Calculated properties

DFT-HSE06 gives rocksalt CaO (+2% (001) biaxial strain) a theoretical direct band gap of 5.724 eV. In experiments on unstrained CaO (NaCl structure, Fm-3m), the smallest direct gap is 6.88 eV (2 K, at X).

PBE0 gives InScLa2O6 [P21/c] (shear strain of +1.12% between the [010] and [001] directions) a theoretical direct band gap of 5.753 eV.

DFT-PBE predicts that TaNb2VO10 [Pm] (-1.2% uniaxial strain along [010]) has a theoretical direct band gap of 1.745 eV.

DFT-HSE06 predicts that rocksalt ScN has a theoretical direct band gap of 2.013 eV. When ScN (Fm-3m) is measured, the smallest direct gap is 2.1 eV (rock-salt).

DFT-HSE06 gives CsRbSr2I6 [P4/mmm] (at 4 GPa) a theoretical direct band gap of 4.891 eV.

PBE+SOC predicts that anatase-type ZrO2 has a theoretical direct band gap of 4.156 eV. In experiments on ZrO2 (monoclinic, P21/c), the smallest direct gap is 5.3 eV (electron energy loss spectroscopy).

r²SCAN+rVV10+SOC gives ZnCd3Se4 [I-42m] (-2.4% uniaxial strain along [110]) a theoretical direct band gap of 0.945 eV.

DFT-PBE gives monoclinic LiYO2 [P21/c] a theoretical direct band gap of 4.200 eV.

HSEsol gives ScInGa2O6 [P-3m1] a theoretical direct band gap of 3.918 eV.

PBE0@PBE gives GaAlO3 [Cm] (at 10 GPa) a theoretical direct band gap of 6.026 eV. In the lab, GaAlO3 (alloy, R-3c) shows a band gap of 6.45 eV (film, XPS energy-loss onset).

PBE0@PBE gives Zn2CdO3 [P63mc] a theoretical direct band gap of 2.322 eV.

DFT-PBEsol predicts that GeSiO4 [F-43m] (keeping the ZrSiO4 lattice) has a theoretical direct band gap of 1.428 eV.